First-principles data

When a slab cut parallel to the (10-10) plane of CuAl (~7 Å thick ({211} of the parent cubic lattice), outermost Cu replaced by Ag) is calculated with revPBE, the density of states N(E) averaged over approximately EF ± 0.2 eV is 0.302 states/eV per atom. As measured, In (I4/mmm) has a volume of 25.49 Å³/atom (diffraction). We ran PET-OMat-S (machine-learned potential) on In (space group R-3m) and found that its cell volume per atom is 27.7 Å^3/atom.